## Ca3CdO4 (space group Cmmm), -1% uniaxial strain along [100]
GGA-PBEsol results
maximum distance from Ca to its first-shell neighbors: 2.384 Å
strain averaged over the two transverse directions: 0.262 %

## Pb8SSe7 (space group No. 38), under uniaxial strain of +1% in the [100] direction
rev-vdW-DF2 results
remark: doubtful
strain energy E_s: 1.061 meV per atom

## Sr2HfSnO6 (space group C2/m), at 12 GPa
GGA-PBE results
remark: doubtful
harmonic mean of the directional hole effective masses: 2.138 mₑ

## α-molybdic oxide (space group No. 62), +5.4% shear, axes [010] and [100]
PBE0@PBE results
computed band gap: 4.0 eV
experiment: unstrained MoO3 (Pnma): optical gap 3.05 eV (direct edge, optical spectra)

## GeSi3 (space group No. 42), -1.5% strain along the [001] axis, no transverse cell relaxation
SevenNet-l3i5 (machine-learned potential) results
strain energy E_s: 1.811 meV per atom
uniaxial stress (+ tensile, − compressive): -1.750 GPa

## AlGa5N5P (space group No. 8), under uniaxial strain of +1% in the [010] direction
PET-OMat-S (machine-learned potential) results
V/N: 13 Å³ per atom

## NbTaLi2O6 (space group No. 146), ε_biax = +1.5% in the (10-10) plane
MACE-MPA-0 (machine-learned potential) results
V/N: 12 Å³ per atom

## stishovite (SiO2) (space group P42/mnm)
GGA-PBEsol results
total energy with respect to the Ama2 structure: 61.96 meV per atom

## B2NP (space group P3m1)
DFT-LDA results
V/N: 9 Å³ per atom

## SnAuLu (space group No. 216)
MACE-MPA-0 (machine-learned potential) results
B_0: 95 GPa

## Pb2SrBaO6 (space group No. 44), +1.5% shear, axes [100] and [010]
GGA-PBEsol results
average nearest-neighbor distance ⟨d_NN⟩: 2.253 Å
shortest O–X distance (X in the first shell): 2.168 Å
maximum distance from O to its first-shell neighbors: 2.194 Å

## ZrHfCN (space group R3m), on the lattice of ZrTaCN
GGA-PBE results
density of states N(E) averaged over approximately E_F ± 0.2 eV: 0.231 states/eV per atom
mean carrier speed at the Fermi energy: 8.672 10⁵ m/s

## demicheleite-(Br) (BiSBr) (space group Pnma), +3% biaxial strain in the (100) plane, other dimensions held
PBE+D3 results
remark: doubtful
harmonic mean of the directional hole effective masses: 1.247 mₑ

## tetragonal RuNb, pressure: 6 GPa
GGA-PBE results
computed band gap: 0.0 eV

## GaN (space group P-6m2)
PBE+D3(BJ) results
density of states N(E) averaged over approximately E_F ± 0.2 eV: 0.271 states/eV per atom
mean carrier speed at the Fermi energy: 4.943 10⁵ m/s
total energy per atom referenced to the wurtzite (B4) structure: 832.1 meV per atom

## VInTe3 (space group No. 156)
DFT-LDA results
density of states N(E) averaged over approximately E_F ± 0.2 eV: 0.692 states/eV per atom
electron spin polarization in an energy window around E_F: 92.97 %
maximum local spin moment: 1.940 μ_B

## B2 FeCo (space group No. 221)
GGA-PBE results
V/N: 11 Å³ per atom
experiment: volume 11.66 Å³/atom (diffraction)

## Ge2SbGaTe5 (space group P3m1), P3m1 order with 30% unlike pairs
rev-vdW-DF2 results
E_form: -0.1 eV atom⁻¹

## ZrHf7C8 (space group No. 12)
DFT-LDA results
V/N: 12 Å³ per atom

## MoZrNa2O6 (space group No. 146)
PET-MAD-S 1.6+D3(BJ) (machine-learned potential) results
G_H: 57.85 GPa
E_VRH: 150.3 GPa
single-crystal elastic constant C11: 221.8 GPa
single-crystal elastic constant C12: 90.02 GPa
single-crystal elastic constant C13: 79.68 GPa
single-crystal elastic constant C33: 186.6 GPa

## WVGe2Si2 (space group No. 123), under biaxial strain of +2% in the (001) plane, other dimensions fixed
optB86b-vdW results
computed band gap: 0.0 eV

## Ga5As2Sb3 (space group R3m), +1.5% uniaxial strain along [0001]
r2SCAN+D3(BJ) results
V/N: 26 Å³ per atom

## In4Te2SeS (space group P3m1), -3% biaxial strain in the (0001) plane, other dimensions held
PBE+D3(BJ) results
computed minimum direct energy gap: 0.290 eV

## Ta2HfC3 (space group No. 139)
GGA-PBEsol results
density of states N(E) averaged over approximately E_F ± 0.2 eV: 0.286 states/eV per atom
G_H: 223.7 GPa
E_VRH: 541.8 GPa
single-crystal elastic constant C11: 587.5 GPa
single-crystal elastic constant C12: 228.2 GPa
single-crystal elastic constant C13: 117.4 GPa

## LaTaO4 (lanthanum orthotantalate) (space group No. 115)
GGA-PBE results
E_form: -2.9 eV atom⁻¹

## TiKOSe (space group No. 25)
GGA-PBE results
density of states N(E) averaged over approximately E_F ± 0.2 eV: 0.491 states/eV per atom
mean carrier speed at the Fermi energy: 1.885 10⁵ m/s
electron spin polarization in an energy window around E_F: 96.54 %
maximum local spin moment: 0.813 μ_B

## ZrTiO4 (space group P-4m2)
DFT-LDA results
V/N: 10 Å³ per atom

## Si3C5 (space group No. 215)
GW (G0W0@PBE) results
computed minimum direct energy gap: 2.220 eV

## BaO (barium monoxide) (space group No. 129), fixed PbO cell
rev-vdW-DF2 results
remark: doubtful
harmonic mean of the directional hole effective masses: 1.593 mₑ

## PdPtFe2 (space group No. 65)
EAM (force field) results
G_H: 58.09 GPa
E_VRH: 158.4 GPa
ν_VRH: 0.364
longitudinal sound speed in the polycrystalline material: 4.531 km/s
transverse elastic wave velocity in the polycrystal: 2.097 km/s
θ_D from elastic constants: 299.2 K

## Sn2GeSi (space group Pmm2)
GGA-PBEsol results
V/N: 28 Å³ per atom

## HgCd2F6 (space group No. 71), ε_biax = -1% in the (100) plane
DFT-LDA results
remark: doubtful
harmonic mean of the directional hole effective masses: 4.325 mₑ